Computed values

formula; symmetry; case; functional; remark; calculated VBM–CBM gap [eV]; expt.
ZrMoSe4; C2/m, No. 12; -; HSE06 hybrid DFT; -; 0.0; -
ScAlN2; P3m1; -; HSE06 hybrid DFT; -; 4.4; -
InGaAl3P5; R3m, No. 160; -; HISS; -; 2.1; -
YGa; Cmcm, No. 63; -; HSE06 hybrid DFT; -; 0.0; -
CaAg2Te2; P-3m1; -; LDA (VWN); -; 0.7; -
Zr3N4; R-3m; +1.6% biaxial strain in the (0001) plane, other dimensions held; DFT (PBEsol); -; 1.0; "unstrained Zr3N4 (cubic Th3P4 type, I-43d): band gap 1.6 eV (direct; spectroscopy combined with theory, soft X-ray spectroscopy)"
RbAg3Mg4Sb4; I4mm, No. 107; -; r2SCAN meta-GGA; -; 0.0; -
InAlSb2; P3m1; -1.5% biaxial strain in the (0001) plane; DFT (PBEsol); -; 0.4; -
AgGaSeTe; Cc, No. 9; at 6 gigapascals; DFT (PBEsol); -; 0.5; -
AgRhO2; P63/mmc; on the lattice of AuRhO2; HSE06 hybrid DFT; -; 2.2; AgRhO2 (R-3m): optical gap 1.7 eV (the onset of absorption, at an unstated temperature, by diffuse reflectance, on a powder in KBr)
LiNbSe3; R3c; -; r2SCAN meta-GGA; -; 0.9; -
GaAl2Sb3; P3m1; at 6 GPa; WC; -; 0.8; -
Hg2SiGeTe2; Pm, No. 6; -; rVV10; -; 0.0; -
GaInN2; Pmn21, No. 31; -; HSE06 hybrid DFT; -; 1.4; In0.5Ga0.5N (alloy, wurtzite, P63mc): band gap 1.75 eV (film, 295 K, optical absorption)
CaTiO3; Imma; -; WC; -; 2.3; CaTiO3 (Pnma): band gap 3.4 eV (n-type)
SnGe; Pmna, No. 53; uniaxially strained by +2% along [010]; r²SCAN+D3(BJ); -; 0.0; -
Ti2Pt2GeSn; R3m, No. 160; -; MN15; -; 2.6; -
SnMgSe2; P63mc, No. 186; -; r²SCAN+rVV10; -; 1.1; -
AlB4N5; I-4m2, No. 119; at 10 gigapascals; r²SCAN50; -; 7.6; -
Hf2TaNi; P4/mmm, No. 123; -; DFT (PBEsol); -; 0.0; -
Li2GaScO4; I-4, No. 82; -; HSEsol; -; 6.0; -
Y2SeO5; Aem2, No. 39; -; HISS+SOC; -; 5.1; -
In3PAsBi; Imm2; on the lattice of In3PAsSb; r²SCAN50; -; 1.8; -
Sr2FeO3; Immm; -; HISS; doubtful; 2.3; -
ZnHfN2; I41/amd, No. 141; -; r2SCAN meta-GGA; -; 1.5; -
PdRh2; P-3m1; -; rev-vdW-DF2; -; 0.0; -
Ba4PI4Br; C2/m; -; HSE06 hybrid DFT; -; 2.4; -
YAuSe2; C2/m; -; evGW0@PBEsol; -; 2.6; -
SnSi4GeC4; Cm; -; HSE06 hybrid DFT; -; 0.0; -
Ga5Al3Sb2As6; Amm2, No. 38; -; r2SCAN meta-GGA; -; 0.9; -
TaV2W2Mo; Amm2, No. 38; -; r2SCAN meta-GGA; -; 0.0; -
KNbSe3; R-3, No. 148; -; HSE06 hybrid DFT; -; 1.6; -